Simulation summary

1. cesium iodide CsI<sub>3</sub> in Pnma, #62, (001)-oriented surface, 5.0-Å-thick slab: GGA-PBEsol ionisation energy 6.06 eV
2. SiC in I-4m2, #119, In<sub>Si</sub>, doped at 1 in 16, biaxially strained by -1.2% in the (001) plane: SevenNet-0+D3(BJ) (machine-learned potential) ΔE<sub>sub</sub> 3.76 eV
3. Ruddlesden–Popper Li<sub>2</sub>SrNb<sub>2</sub>O<sub>7</sub> in Cmcm, #63, neutral H<sub>i</sub>, 24-atom host supercell: GGA-PBE greatest distance moved by any host atom 0.435 angstrom
4. rock-salt MgS in Fm-3m: AM05 V/N 17.5 Å³/atom [observed: volume 17.61 Å³/atom (diffraction)]
5. Mg3ZnS4 in P-6m2, Li substituting for Zn, 1 in 4: MACE-MPA-0 (machine-learned potential) ΔE<sub>sub</sub> -0.91 eV
6. SbSI in Pnma, #62, neutral I<sub>S</sub>, 24 atoms per supercell, pure elements as reference: PET-OMat-S+D3(BJ) (machine-learned potential) E<sub>f</sub> 0.71 eV
7. B2 GaCo in Pm-3m, (110) surface, 8.2 Å film: GGA-PBE mean nearest-neighbor separation 2.457 angstrom, separation of the film's two opposite outermost atomic planes 6.488 angstrom, shortest nearest-neighbor distance 2.418 angstrom
8. intermetallic Ti<sub>2</sub>Nb<sub>2</sub>Co<sub>3</sub>Ru in Fmmm, #69: GGA-PBEsol near-Fermi-level density of states (DOS, window half-width ≈ 0.4 eV) 0.971 states/eV per atom, electron spin polarization in an energy window around E<sub>F</sub> 16.95 %, maximum atom-resolved spin moment 1.153 μ_B, ΔE<sub>mix</sub> vs. P4/mmm TiNbRu<sub>2</sub> and P4/mmm TiNbCo<sub>2</sub> 5.059 meV atom⁻¹
9. ZrTi2C3 in P-3m1, P substituting for C (next to 3 Ti and 3 Zr), 1 in 12: GGA-PBE near-Fermi-level density of states (DOS, window half-width ≈ 0.4 eV) 0.205 states/eV per atom
10. SnGe<sub>2</sub>SeTe<sub>2</sub> in P3m1, #156, (010)-oriented surface, 8.5-Å-thick slab: GGA-PBE mean nearest-neighbor separation 2.751 angstrom, separation of the film's two opposite outermost atomic planes 6.646 angstrom, shortest nearest-neighbor distance 2.562 angstrom
11. HfTiCSi in Pm, Ga substituting for Si (6-fold site), 1 in 8: GGA-PBEsol near-Fermi-level density of states (DOS, window half-width ≈ 0.4 eV) 0.422 states/eV per atom
12. titanium oxide TiO<sub>2</sub> in Pnma, #62, Sc<sub>Ti</sub>, 1 of 8 replaced: GGA-PBEsol total spin moment m<sub>s</sub> of the cell 1 μ_B, maximum atom-resolved spin moment 0.104 μ_B
13. Heusler Ni<sub>2</sub>MnSn, (110)-oriented surface, 6.4-Å-thick slab: GGA-PBE magnetic moment 1.12 μB/atom
14. monoclinic ZrO2 in P21/c, (001) surface, 5.2 Å film: RPBE ionisation energy 6.66 eV
15. NbPt2Si3 in Pmc21, Ti substituting for Nb, 1 in 4: GGA-PBEsol ΔE<sub>sub</sub> 0.09 eV
16. ordered SrHf<sub>0.5</sub>Zr<sub>0.25</sub>Ti<sub>0.25</sub>O<sub>3</sub> in P4/m, #83: LAK (remark: doubtful: it includes the strain energy of another functional's geometry) ΔE<sub>mix</sub> vs. P4/mbm Sr<sub>2</sub>HfZrO<sub>6</sub> and P4/mbm Sr<sub>2</sub>HfTiO<sub>6</sub> 4.772 meV atom⁻¹
17. intermetallic AgCu in P4/nmm, #129, (001)-oriented surface, 14.3-Å-thick slab: PET-OMat-S (machine-learned potential) surface energy γ 0.87 J/m2
18. scandium aluminum oxide ScAlO<sub>3</sub> in C2/m, #12: SevenNet-0 (machine-learned potential) E<sub>f</sub> -3.31 eV/atom
19. HfZr4N5 in R-3m, neutral Zr vacancy (site 1 of 2), 30-atom cell, from the pure elements: PET-OMat-S (machine-learned potential) E<sub>f</sub> 2.98 eV
20. ordered In<sub>0.5</sub>Ga<sub>0.5</sub>S in P-6m2, #187, Mg<sub>In</sub>, 1 of 8 replaced: PBE+D3(BJ) lattice parameter a 3.746 angstrom, c lattice constant 15.46 angstrom, doped-site bond distance d<sub>avg</sub>, averaged over the 4 nearest neighbours 2.520 angstrom, relative change in mean atomic volume -1.185 %
21. iron platinum silicide FePtSi<sub>4</sub> in R-3m, #166: GGA-PBE (remark: doubtful: it includes the strain energy of another functional's geometry) E<sub>f</sub> -0.36 eV/atom
22. Zr<sub>3</sub>CN<sub>2</sub> in P-3m1, #164, (10-10)-oriented surface, 5.6-Å-thick slab: optB88-vdW near-Fermi-level density of states (DOS, window half-width ≈ 0.2 eV) 0.523 states/eV per atom
23. hafnium molybdenum nitride HfMoN<sub>2</sub> in P-6m2, #187, (11-20)-oriented surface, 6.0-Å-thick slab: GGA-PBEsol near-Fermi-level density of states (DOS, window half-width ≈ 0.2 eV) 0.891 states/eV per atom
24. ordered AlP<sub>0.5</sub>As<sub>0.5</sub> in R3m, #160, neutral P<sub>As</sub>, 64 atoms per supercell, pure elements as reference: GGA-PBE E<sub>f</sub> -0.33 eV
25. CsCl-type FeRh, (110)-oriented surface, 8.5-Å-thick slab: GGA-PBE surface energy γ 1.91 J/m2
26. HfTiGe2Si2 in C2, (100) surface, 8.7 Å film: DFT-LDA near-Fermi-level density of states (DOS, window half-width ≈ 0.2 eV) 0.484 states/eV per atom
27. SnPtSSe3 in Pm: PBE+D3(BJ) mean spacing of neighbouring layers 5.344 angstrom
28. CuSb<sub>2</sub>AlTe<sub>5</sub> in P3m1, #156, neutral Va<sub>Te</sub> (site 1 of 5), 36-atom host supercell: PBE+D3(BJ) (remark: doubtful: the average over energy may be far from the value at the Fermi level itself, and can even change the other way) near-Fermi-level density of states (DOS, window half-width ≈ 0.4 eV) 0.301 states/eV per atom
29. GeFe2O4 in Fd-3m: GGA-PBE lattice parameter a 8.453 angstrom [observed: a = 8.411 Å (spinel, normal spinel)]
30. willemite-II Si<sub>3</sub>N<sub>4</sub> in I-43d, #220, O<sub>N</sub>, 6.25% O doping: RPBE (remark: doubtful) total spin moment m<sub>s</sub> of the cell 0.343 μ_B, maximum atom-resolved spin moment 0.037 μ_B
31. Ga<sub>3</sub>PAsSb in P3m1, #156, (11-20)-oriented surface, 6.2-Å-thick slab: GGA-PBE computed min. direct gap 0.476 eV
32. CdZn4Se5 in I-4m2: PBEsol+D3(BJ) (remark: doubtful: it includes the strain energy of another functional's geometry) E<sub>f</sub> -0.57 eV/atom